Calculated properties

Formula; Space group; Case; Theory; Formation energy [eV per atom]; expt.
CuI2In; I4/mcm; -; r2SCAN+rVV10; -0.3; -
BiMn3Sb2; Cmcm; -; DFT-r2SCAN; -0.2; -
KPtF6 (potassium hexafluoroplatinate(V)); R-3; -; DFT-PBE; -1.8; -
Co2Si3Ti; P6/mmm; -; DFT-r2SCAN; -0.4; -
ilmenite-type sodium manganese trichloride; -; -; DFT-PBE; -1.4; formation enthalpy -214.5 kcal/mol (298 K, solution calorimetry)
CsTaTe3; Ima2; -; DFT-r2SCAN; -0.7; -
AuGeLi2; F-43m; -; DFT-PBE; -0.5; -
La4N2Se3; C2/m; -; DFT-PBE; -1.8; -
BaCaSb; Pnma; -; r2SCAN+rVV10; -1.1; -
As3K2Mo2Ru; Amm2; -; DFT-PBE; -0.4; -
BaSb2O6; P63/mcm; -; DFT-r2SCAN; -2.1; -
Br8Cl3Cu4Rb4; P4/mmm; -; r2SCAN+rVV10; -1.2; -
Al4Os2Ru3Ti; P4/mmm; -; DFT-r2SCAN; -0.7; -
AuPH; C2/c; -; DFT-r2SCAN; 0.0; -
LiO3Re; Pnma; -; DFT-r2SCAN; -1.9; -
B2Co5ScTa2; P4/mbm; -; DFT-r2SCAN; -0.4; -
MoMnP; Pnma; -; DFT-r2SCAN; -0.5; -
CdI2-type germanium diiodide; P-3m1; -; rev-vdW-DF2; -0.3; formation enthalpy -77.83 kJ/mol, or -0.2689 eV/atom (powder, 298 K, solution calorimetry)
Al7Rh6; R-3m; -; DFT-PBE; -1.0; -
Cl5Cs2Lu; Cmcm; -; DFT-PBE; -2.2; -
KVO3; Pbcm; -; DFT-PBE; -2.4; formation enthalpy -1170 kJ/mol (orthorhombic)
Ba6Cd2Li2S9; P3m1; -; r2SCAN+rVV10; -1.9; -
LiAlH4 (lithium aluminum hydride); C2221; -; DFT-r2SCAN; -0.2; LiAlH4 (P21/c): formation enthalpy -116.3 kJ/mol (298.15 K)
MnAs (manganese arsenide); P4/nmm; -; DFT-r2SCAN; -0.2; MnAs (kaneite, P63/mmc): formation enthalpy -57.3 kJ/mol (single crystal, 298.15 K)
CaGeLuPd6; P21/m; -; DFT-r2SCAN; -0.8; -
UO2(OH)2·H2O; Pnc2; -; r2SCAN+rVV10; -1.9; UO3(H2O)2 (phase not stated): formation enthalpy -446.2 kcal/mol (298 K)
Cl3La2N; Ibam; -; DFT-PBE; -2.2; -
F8PbSn; C2/m; -; DFT-r2SCAN; -2.3; -
Fe2Si2U; I4/mmm; spin polarization neglected; DFT-r2SCAN; -0.3; -
B4Ta5Zr; Amm2; -; DFT-PBE; -0.6; -
SbF3; Ama2; -; r2SCAN+D4; -2.5; formation enthalpy -907 kJ/mol
MnTiBr5; C2/m; -; r2SCAN+U+rVV10; -1.3; -